Computed values

compound	symmetry	system	functional	remark	result	experiment
Y6WO12	R-3	gap: HSE06	the Bethe-Salpeter equation (on r²SCAN's bands)	-	binding energy of the lowest singlet exciton by the Bethe-Salpeter equation 1.179 eV; height of the first bright exciton above the lowest singlet 425 meV; separation of the lowest singlet from the first that isn't dark 324 meV; total oscillator strength of the first bright exciton 0.11 per nm³; best-polarised oscillator strength of the first bright exciton 0.2 per nm³; height of the lowest singlet exciton above the lowest triplet 224.2 meV	-
3R-MoSe2	-	C_Se	the study of a defect (r²SCAN+rVV10, against HSE06's band edges)	-	defect's formation energy in mid-gap, under the growth that favours it 2.39 eV; defect's formation energy in mid-gap on its cheapest site, under the growth that favours it 2.39 eV	-
BiInTe	Pnma	start: r²SCAN	GW (G0W0 from r²SCAN)	-	calculated band gap 1.0 eV	-
ZrNbO4F	P2221	-	r2SCAN	-	formation energy -3.3 eV/atom	-
TbAsO4	I41/amd	(100) surface	r2SCAN	4f levels left out	ionization energy 7.8 eV	-
ZnInGaO4	R3m	-	the study of doping limits (r²SCAN, against HSE06's band edges)	-	n-type doping limit below the conduction-band bottom -0.40 eV; p-type doping limit above the valence-band top 2.03 eV	-
thiogallate-type CdAl2Se4	-	-	DD-r²SCANH with spin-orbit coupling	-	calculated band gap 3.5 eV	band gap = 3.08 eV (13 K, optical energy gap)
Ba24ZnV7O40	I-4m2	-	r²SCAN+U	-	volume 17 Å³/atom	-